Within DFT (PBEsol), orthorhombic CaCu2O3 [#65] is found to have an electronic DOS in a window of about ±0.2 eV centered on the Fermi energy of 0.330 states/eV per atom, a VRH shear modulus G of 48.80 GPa, a VRH Young's modulus of 128.7 GPa, a Hill-averaged Poisson ratio of 0.318, a polycrystalline P-wave velocity of 5.998 km s⁻¹ and a transverse sound velocity vt of the polycrystalline aggregate of 3.097 km s⁻¹.
Within DFT (PBEsol), rhombohedral SrCaO2 [#166] is found to have a calculated minimum vertical band gap of 3.470 eV.
monoclinic HfSnS4 [#12] was studied in BEEF-vdW, where its ΔHf equals -0.99 eV per atom.
Within SCAN, orthorhombic MgCdO2 [#59] (remark: doubtful: it includes the strain energy of another functional's geometry) is found to have a ΔHf of -2.09 eV per atom.
trigonal VCrC [#156] (using the HfCrC cell parameters) was studied in r2SCAN meta-GGA (remark: doubtful: the cells may be in different spin or electronic states, so their differences needn't come from the stated change), where its min. optical phonon freq. at Γ (imag. as negative) equals 210.3 cm⁻¹.
Within SevenNet-l3i5 (machine-learned potential), tetragonal Fe2RuGa3 [#123] is found to have a volume per atom of 12.7 Å3/atom.
cubic V4Co4SiGe3 [#215] (external pressure of 4 GPa) was studied in r2SCAN meta-GGA, where its min. optical phonon freq. at Γ (imag. as negative) equals 157.6 cm⁻¹.
Within LAK, YSbO3 [R3m] (remark: doubtful) is found to have a directional harmonic mean hole mass ⟨1/mh*⟩⁻¹ of 2.040 m_0.
tetragonal ScZr2MgN [#123] (+1.6% (001) biaxial strain) was studied in HISS, where its electronic DOS in a window of about ±0.2 eV centered on the Fermi energy equals 0.375 states/eV per atom, its strain energy equals 8.570 meV/atom and its half-trace of the in-plane stress tensor (compression negative) equals 4.518 GPa.
When CuGaSeTe (I-42d) is measured, the band gap is 1.5 eV (film, optical transmittance and reflectance). Within r2SCAN meta-GGA, CuGaSeTe [I212121] (+2.4% biaxial strain in the (100) plane) is found to have a calculated minimum vertical band gap of 0.355 eV.
In experiments on TiO2 (anatase, I41/amd), the smallest direct gap is 3.5 eV. orthorhombic titania (TiO2) [#59] was studied in HSE06 hybrid DFT, where its calculated minimum vertical band gap equals 4.756 eV.
Within r2SCAN+rVV10, tetragonal PoGa2S4 [#87] (+3.6% (001) biaxial strain) is found to have a volume per atom of 25.3 Å3/atom.
monoclinic Na2LiAg2AuC6 [#5] was studied in r2SCAN meta-GGA, where its maximum phonon frequency at Γ (simulation cell) equals 2016 cm⁻¹ and its E_mix (ref. Na2LiAg3C6 and Na2LiAu3C6, both R32) equals -1.809 meV/atom.
orthorhombic TaMoCN [#44] was studied in rMS-RPBEl, where its electronic DOS in a window of about ±0.2 eV centered on the Fermi energy equals 0.053 states/eV per atom.
orthorhombic Zr3Co4Ge4 [#71] (-0.8% (001) biaxial strain) was studied in HSE06 hybrid DFT, where its volume per atom equals 14.5 Å3/atom.
Within DFT (PBEsol), tetragonal Ti3MoIn2 [#123] is found to have an electronic DOS in a window of about ±0.2 eV centered on the Fermi energy of 0.628 states/eV per atom, a VRH shear modulus G of 57.43 GPa, a VRH Young's modulus of 149.6 GPa, a second-order elastic constant C11 of 202.7 GPa, a second-order elastic constant C12 of 99.96 GPa and a second-order elastic constant C13 of 98.13 GPa.